| Compound | Space group | Case | Theory | Remark | Volume [Å³ per atom] | experiment |
|---|---|---|---|---|---|---|
| orthorhombic TiRu2RhAl2 | Cmmm, orthorhombic | uniaxially strained by -1.2% along [010] | DFT (PBEsol) | - | 13.4 | - |
| Cu3Au-type Pd3Sn | - | - | vdW-DF3-opt2 | - | 16.1 | volume = 15.71 Å³/atom (diffraction) |
| cubic Ba2IrZnO6 | Fm-3m, cubic | - | MACE-MPA-0 (machine-learned potential) | not the ground state | 13.9 | - |
| tetragonal RbMg4Sb3 | P4/mmm, tetragonal | external pressure of 2 GPa | optB86b-vdW | - | 28.7 | - |
| tetragonal Pt3AuZn4 | P4/mmm, tetragonal | - | PET-MAD-S 1.6 (machine-learned potential) | - | 14.6 | - |
| trigonal HgCd2SSe2 | P3m1, trigonal | - | DFT (PBEsol) | - | 27.2 | - |
| AgRbK2OI2 | I4mm | - | r2SCAN meta-GGA | - | 34.5 | - |
| wurtzite CdSe | - | external pressure of 2 GPa | r2SCAN+D4 | - | 27.7 | CdSe (P63mc) at ambient pressure: volume = 28.05 Å³/atom (diffraction) |
| orthorhombic MgZnO2 | Cmmm, orthorhombic | (001) plane strained biaxially by +0.5% | PBEsol+D3(BJ)+U | - | 11.8 | - |
| tetragonal BaTiN2 | P4/nmm, tetragonal | - | DFT (PBEsol) | - | 15.5 | - |
| monoclinic HfZr3B4 | Cm, monoclinic | - | r2SCAN meta-GGA | - | 13.4 | - |
| Ga9NAs8 | P31m | +1.6% biaxial strain in the (10-10) plane | PET-MAD-S 1.6+D3(BJ) (machine-learned potential) | - | 21.4 | - |
| NbW4Mo | C2/m | - | HSE06 hybrid DFT | - | 16.0 | - |
| hexagonal Ca2NI | P63/mmc, hexagonal | (10-10) plane strained biaxially by +3% | CHGNet 0.3.0 (machine-learned potential) | - | 24.4 | - |
| rocksalt TiN | Fm-3m, cubic | (111) plane strained biaxially by +1.2% | r2SCAN meta-GGA | - | 9.6 | unstrained TiN (Fm-3m): volume = 9.51 Å³/atom (diffraction) |
| La4Pt2CuAg5 | Fmm2 | - | HSE06 hybrid DFT | - | 24.1 | - |
| CoPt2Cu | P4/mmm | - | EAM (force field) | - | 12.9 | - |
| Fr2Na3I5 | C2/m | - | DFT (PBEsol) | - | 43.0 | - |
| tetragonal PtPd2Cu | P4/mmm, tetragonal | - | r2SCAN meta-GGA | - | 14.2 | - |
| hexagonal BaPdIn | P-6m2, hexagonal | - | DFT (PBEsol) | - | 28.9 | - |
| FeSi | Pm-3m | at 12 GPa | DFT (PBEsol) | - | 9.8 | - |
| monoclinic N2SeS2O2 | C2/c, monoclinic | external pressure of 0.5 GPa | PET-OMat-S+D3(BJ) (machine-learned potential) | - | 16.2 | - |
| trigonal Ge5Si7 | P3m1, trigonal | - | r2SCAN meta-GGA | - | 21.1 | - |
| orthorhombic Pb2HgSeTe2 | Imm2, orthorhombic | - | r2SCAN+rVV10 | - | 30.2 | - |
| tetragonal Hf2Ge | I4/mcm, tetragonal | - | r2SCAN meta-GGA | - | 19.2 | - |
| tetragonal TaV2 | I4/mmm, tetragonal | - | SevenNet-l3i5 (machine-learned potential) | - | 14.9 | TaV2 (Fd-3m): volume = 15.29 Å³/atom (diffraction) |
| CsNO3 | R3m | - | rMS-RPBEl | - | 25.0 | CsNO3 (P31): volume = 18.00 Å³/atom (diffraction) |
| rhombohedral LaSeAt | R-3m, rhombohedral | - | PET-MAD-S 1.6+D3(BJ) (machine-learned potential) | - | 38.5 | - |
| Cu2CdPbS2Te2 | Fmm2 | at 2 GPa | DFT-LDA | - | 24.3 | - |
| tetragonal SrBe2P2 | I4/mmm, tetragonal | - | TM | - | 16.4 | - |
| monoclinic Cd3Zn2Se3STe | Cm, monoclinic | - | optB88-vdW | - | 27.7 | - |
| orthorhombic Nb2TaC3 | Immm, orthorhombic | - | SOGGA | - | 10.9 | - |